Simulation summary

According to WC, Co [Fm-3m] has an average DOS within approximately ±0.2 eV of the Fermi level of 1.192 states/eV per atom, a mean magnitude of the group velocity on the Fermi surface of 3.677 10⁵ m/s, a spin polarization near E$_F$ of -73.31 % and a maximum atom-resolved spin moment of 1.681 μ_B. Experiment gives Co (cubic close-packed (fcc), nanocrystalline, Fm-3m) an ordered moment of 1.8 μB (film, 21.6 nm, for Co, 300 K, SQUID magnetometry).
According to RPBE, ZnGeFe$_4$O$_8$ [F-43m] (remark: doubtful: it includes the strain energy of another functional's geometry) has a ΔE$_f$ of -1.09 eV per atom.
At the r²SCAN level, the (110) surface of La$_2$Co$_3$ [Cmce] (8.5 Å slab) shows a WF of 3.01 eV.
At the PBE0@PBE level, GaBAl$_2$As$_2$Sb$_2$ [Cm] shows a computed bandgap of 1.47 eV.
According to MACE-MPA-0+D3(BJ) (machine-learned potential), HfSnO4 [P21/m] has a V/N of 11.5 Å^3/atom.
According to HSE, a sheet of tetradymite Bi$_2$Te$_2$S (layer count 2) has an EA of 4.49 eV.
According to GGA-PBEsol, ScGe$_2$NbO$_8$ [I-4m2] has an elastic tensor component C$_{33}$ of 447.4 GPa, an elastic tensor component C$_{44}$ of 84.87 GPa, an ω$_{max}$(Γ) of the simulation cell of 895.7 cm-1, a VRH Poisson's ratio of 0.319, a polycrystalline longitudinal elastic wave velocity v$_l$ of 7.932 km s⁻¹ and an isotropic aggregate V$_S$ of 4.092 km s⁻¹.
At the DFT-LDA level, AlIn2GaAs3P [Cm] shows a ΔE$_f$ of -0.30 eV per atom.
At the GGA-PBE level, the (001) surface of Na$_2$CdSnS$_4$ [I-42m] (9.9 Å slab) shows an EA of 5.56 eV.
According to PET-OMAD-S (machine-learned potential), Nb$_8$As$_5$P$_3$ [P1] has a G$_H$ of 81.71 GPa, a Young's modulus (Voigt–Reuss–Hill average) of 210.3 GPa, an ω$_{max}$(Γ) of the simulation cell of 361.4 cm-1 and an enthalpy of mixing ΔH$_{mix}$ from the I41md end members NbP and NbAs of 10.71 meV atom⁻¹.
At the r²SCAN+D3(BJ) level, a neutral Nb vacancy (V$_{Nb}$) in NbMoS$_2$Se$_2$ [P3m1] (calculated in a cell of 24 atoms) shows an average outward displacement of the defect's nearest neighbors of 0.048 Å and a maximum atomic displacement in the host lattice of 0.168 Å.
At the GGA-PBE level, GaAlB$_2$N$_4$ [P3m1] shows a V/N of 8.6 Å^3/atom.
According to PET-OMat-S+D3(BJ) (machine-learned potential), N incorporated on the S sublattice (N$_{S}$) in α-HgS (substitution level 1/12) has a substitutional energy of 3.57 eV.
According to GGA-PBEsol, the (110) surface of α-Fe (7.9 Å slab) has an average DOS within approximately ±0.2 eV of the Fermi level of 1.226 states/eV per atom, a spin polarization near E$_F$ of 21.69 % and a maximum atom-resolved spin moment of 2.417 μ_B.
According to GGA-PBE, the (110) surface of Mn$_2$NiZn [P4/mmm] (6.1 Å slab) has an average DOS within approximately ±0.2 eV of the Fermi level of 0.537 states/eV per atom, a spin polarization near E$_F$ of -24.73 % and a maximum atom-resolved spin moment of 3.780 μ_B.
At the MACE-MPA-0 (machine-learned potential) level, NbCo2 [I41/amd] shows a V/N of 12.8 Å^3/atom. Experiment gives NbCo2 (Fd-3m) a volume of 12.95 Å³/atom (diffraction).